C8H8Br2CoN2S2 (C2/c): calculated and measured properties

Volume: calculated: r2SCAN+rVV10 12.88 Å³/atom | experiment: 13.54 Å³/atom (293 K, diffraction)